First-principles data

Task: estimate the PBEsol result for monoclinic SiGe in Cm (uniaxial [100] strain of +3%, laterally clamped) (remark: doubtful: the gap is so narrow that the bands may be crossed or inverted).
Answer: theoretical minimum direct band gap 0.173 eV

Task: estimate the HSE06 result for tetragonal KNaGa$_{2}$Te$_{4}$ in I422.
Answer: theoretical minimum direct band gap 1.324 eV

Q: What does HSE06@PBE give for cubic WO$_{3}$ (+1% biaxial strain parallel to (001))?
A: The theoretical minimum direct band gap is 3.177 eV.
Measurements on unstrained WO3 (P21/c) find a smallest direct gap of 3.5 eV (direct optical gap, photoelectrochemical).

Q: What does mBJ give for rhombohedral Zn$_{2}$GaAl$_{3}$O$_{8}$ in R$\bar{3}$m?
A: The theoretical minimum direct band gap is 5.461 eV.

Task: estimate the PBEsol result for ZrSnS2Se2 in P3m1 (+2% uniaxial strain along [1-100], other dimensions held).
Answer: theoretical minimum direct band gap 1.073 eV

Task: estimate the HSE06@PBE result for Zn2SSe in P3m1 (+3% biaxial strain in the (0001) plane, other dimensions held).
Answer: theoretical minimum direct band gap 2.203 eV

Q: What does PW91 give for c-BN?
A: The theoretical minimum direct band gap is 8.879 eV.
Experiment gives BN (hexagonal (layered), P63/mmc) a smallest direct gap of 6.42 eV (film, 300 K, photocurrent excitation spectroscopy).

Q: What does PBE0@PBE give for rhombohedral LiAsF$_{6}$ in R$\bar{3}$ (uniaxial [11$\bar{2}$0] strain of -3%, laterally clamped)?
A: The theoretical minimum direct band gap is 8.419 eV.

Task: estimate the PBE0@PBE result for HfZrO4 in Cmmm (-3% biaxial strain in the (001) plane).
Answer: theoretical minimum direct band gap 6.555 eV

Q: What does HSE06 give for trigonal SnSi$_{5}$ in P3m1?
A: The theoretical minimum direct band gap is 0.928 eV.

Q: What does HSE06@PBE give for TaNbO5 in Pm (at 12 GPa)?
A: The theoretical minimum direct band gap is 5.165 eV.

Q: What does GW (G₀W₀@PBE) give for SrCl2 in Pnnm (on the lattice of CaCl2)?
A: The theoretical minimum direct band gap is 8.150 eV.
Experimentally, unstrained SrCl2 (Fm-3m) has a band gap of 7.5 eV.

Q: What does PBEsol+D3(BJ) give for tetragonal Cs$_{2}$PbSnBr$_{6}$ in P4/m?
A: The theoretical minimum direct band gap is 0.958 eV.

Q: What does PBE0@PBE give for orthorhombic La$_{3}$NbO$_{7}$ in Cmcm?
A: The theoretical minimum direct band gap is 5.562 eV.

Q: What does HSE06@PBE give for monoclinic CdZnGa$_{4}$O$_{8}$ in C2/m (+0.5% biaxial strain parallel to (001))?
A: The theoretical minimum direct band gap is 2.299 eV.

Q: What does HSE06@PBE give for cubic Sr$_{2}$AlSbO$_{6}$ in Fm$\bar{3}$m (+2.25% [110] uniaxial strain)?
A: The theoretical minimum direct band gap is 3.456 eV.

Q: What does HSE06 give for t-Se (-0.8% biaxial strain parallel to (10$\bar{1}$0))?
A: The theoretical minimum direct band gap is 1.214 eV.
When unstrained Se (P3221) is measured, the smallest direct gap is 1.95 eV (at an unstated temperature).

Q: What does LDA give for tetragonal Ga$_{3}$AlAs$_{4}$ in P$\bar{4}$m2?
A: The theoretical minimum direct band gap is 0.771 eV.
When Ga0.75Al0.25As (alloy, F-43m) is measured, the band gap is 1.81 eV (film, 300 K, direct, reflectivity).

Q: What does PBE0@PBE give for monoclinic YInGa$_{4}$Al$_{2}$N$_{8}$ in Pm (-2.4% [100] uniaxial strain)?
A: The theoretical minimum direct band gap is 3.362 eV.

Task: estimate the HSE06@PBE result for monoclinic Al$_{3}$B$_{5}$N$_{8}$ in Pm.
Answer: theoretical minimum direct band gap 3.312 eV

Q: What does PBEsol give for rock-salt SrTe in Fm-3m (-1% uniaxial strain along [111])?
A: The theoretical minimum direct band gap is 2.309 eV.
In experiments on unstrained SrTe (Fm-3m), the smallest direct gap is 3.6 eV (optical spectroscopy).

Q: What does r²SCAN give for InGaAl₄As₆ in C222?
A: The theoretical minimum direct band gap is 1.715 eV.

Q: What does GW (G₀W₀@PBE) give for MgBrI in P3m1 (+0.8% uniaxial strain along [11-20])?
A: The theoretical minimum direct band gap is 4.843 eV.

Q: What does LDA give for trigonal Au$_{2}$BiGaO$_{4}$ in P$\bar{3}$m1 (lattice fixed to that of Ag$_{2}$BiGaO$_{4}$)?
A: The theoretical minimum direct band gap is 1.091 eV.